Computed values

Q: What does revPBE give for ZnMgTe₂ [#156] ((112̄0) biaxial strain, ε = +4.5%)?
A: The average volume per atom is 34.7 Å³ per atom.

Task: estimate the PET-MAD-S 1.6 (machine-learned potential) result for Zn₅Hg₃Se₈ [#6] ((001) biaxial strain, ε = +2%).
Answer: average volume per atom 25.9 Å³ per atom

Q: What does PBE+D3(BJ) give for Sn₃NbSe₈ [#187] (-1.2% uniaxial strain parallel to [112̄0])?
A: The average volume per atom is 23.2 Å³ per atom.

Task: estimate the GGA-PBE result for Fe6Co5Ni [Cmmm].
Answer: average volume per atom 11.5 Å³ per atom

In experiments on BN (F-43m), the volume is 5.91 Å³/atom (diffraction).
Task: estimate the GGA-PBE result for w-BN [P63mc].
Answer: average volume per atom 6.0 Å³ per atom

Q: What does MACE-MPA-0+D3(BJ) (machine-learned potential) give for LuSc₂LaO₆ [#146]?
A: The average volume per atom is 13.0 Å³ per atom.

Q: What does vdW-DF give for LuIn2GaO6 [R3]?
A: The average volume per atom is 13.2 Å³ per atom.

Q: What does GGA-PBEsol give for VNbO4 [Cmmm]?
A: The average volume per atom is 10.8 Å³ per atom.

Q: What does GGA-PBE give for PdAg5Sn2 [Pmm2]?
A: The average volume per atom is 18.8 Å³ per atom.

As measured, FeF2 (P42/mnm) has a volume of 12.17 Å³/atom (diffraction).
Task: estimate the GGA-PBEsol result for FeF2 [P42/mnm] (remark: not the ground state).
Answer: average volume per atom 11.8 Å³ per atom

As measured, NiSi (Pnma) has a volume of 12.15 Å³/atom (diffraction).
Task: estimate the GGA-PBE result for NiSi (nickel monosilicide) [#59].
Answer: average volume per atom 11.7 Å³ per atom

When TiC (Fm-3m) is measured, the volume is 10.13 Å³/atom (diffraction).
Task: estimate the SCAN result for zinc-blende titanium(IV) carbide [#216].
Answer: average volume per atom 13.1 Å³ per atom